| Formula | Space group | System | Functional | Remark | Result | experimental value |
|---|---|---|---|---|---|---|
| Nb2S | P4/nmm | - | rev-vdW-DF2 | - | D(E) averaged from about 0.4 eV below to about 0.4 eV above EF 0.603 states/eV per atom | - |
| CoAsO4 | C2/m | 2 GPa | B1WC | - | theoretical band gap 3.5 eV | - |
| Sc4As3S | Cmmm | - | LDA | - | D(E) averaged from about 0.2 eV below to about 0.2 eV above EF 0.235 states/eV per atom | - |
| SrMoAsO6 | P312 | - | vdW-DF2 | - | formation energy from the elements -2.2 eV/atom | - |
| Ni4AuGa3 | P4/mmm | - | SevenNet-l3i5 (machine-learned potential) | - | mean atomic volume 13 A^3/atom | - |
| InSnS3 | P-31m | - | SevenNet-l3i5 (machine-learned potential) | doubtful: it includes the strain energy of another functional's geometry | formation energy from the elements -0.3 eV/atom | - |
| BaAu5 | F-43m | - | r2SCAN | - | crystal density 14.41 g/cc; ⟨dNN⟩ 2.987 Å; a 8.027 Å; mean distance between the barium site and the 16 closest atoms 3.367 Å | - |
| MgYIr4 | F-43m | - | PBEsol | without LO-TO splitting | maximum zone-center phonon frequency (no LO-TO splitting) 250 cm-1 | - |
| WNi3 | P63/mmc | - | r2SCAN+rVV10 | - | D(E) averaged from about 0.2 eV below to about 0.2 eV above EF 0.892 states/eV per atom | - |
| CsAuMnTe2 | Cmme | lattice fixed to that of CsAuHgTe2 | LMBJ | - | magnetic moment per atom 1.0 Bohr magnetons per atom | - |
| GeSe | P3m1 | - | r2SCAN+rVV10 | doubtful: it relaxed to a cell whose proportions differ from the given one's by over 8%; without LO-TO splitting | maximum zone-center phonon frequency (no LO-TO splitting) 267 cm-1 | GeSe (gamma, hexagonal layered, P63mc): highest zone-centre phonon 269 cm⁻¹ (Raman spectroscopy) |
| KSr2O6I | R-3 | - | HSE06 | - | theoretical band gap 4.7 eV | - |
| B4P2NSb | P-4m2 | - | rev-vdW-DF2 | - | mean atomic volume 12 A^3/atom | - |
| HfMoSi | Fmmm | - | r2SCAN | - | D(E) averaged from about 0.2 eV below to about 0.2 eV above EF 0.666 states/eV per atom; ħω_p (directional average) 3.730 eV; orientationally averaged ρλ figure of merit 14.17 10⁻¹⁶ Ω m² | - |
| ordered MgTe0.25Se0.75 | Pm-3m | - | PBEsol+D3(BJ)-ATM | - | mean atomic volume 21 A^3/atom | - |
| ordered Mg0.8Zn0.2O | I4/m | - | r2SCAN | - | theoretical lowest direct bandgap 4.777 eV | - |
| In4BP2As3 | R3m | - | HSE06 | doubtful: it includes the strain energy of another functional's geometry | formation energy from the elements -0.1 eV/atom | - |
| Nb3V2Cr | Cmmm | (001)-plane biaxial strain: +3.6% | PET-MAD-S 1.6 (machine-learned potential) | - | mean atomic volume 16 A^3/atom | - |
| CdI2-type tin diselenide | - | under uniaxial strain of +1.5% in the [1-100] direction | HSE12 | - | theoretical band gap 1.5 eV | unstrained SnSe2 (P-3m1): band gap 1.23 eV (piezoreflectance and absorption) |
| HfThCl8 | I-4m2 | - | r2SCAN | - | lowest zone-centre optic mode frequency (negative when imaginary) 33.26 cm-1; average ε∞ 3.827; orientationally averaged refractive index in the long-wavelength limit 1.956; ne − no -0.126 | - |
| InGaScAsS3 | Cm | - | SCAN+rVV10 | doubtful | mh* (harmonic average over directions) 0.495 m₀ | - |
| beta-SrGeP2O8 | - | - | SCAN+rVV10 | - | formation energy from the elements -2.7 eV/atom | - |
| BeMgCd2Te4 | P-42m | -0.8% biaxial strain in the (001) plane | PBEsol | - | static dielectric constant 10 | - |
| Hg2Pd3 | C2/m | on the lattice of Hg2Ag3 | HISS | - | D(E) averaged from about 0.2 eV below to about 0.2 eV above EF 0.309 states/eV per atom | - |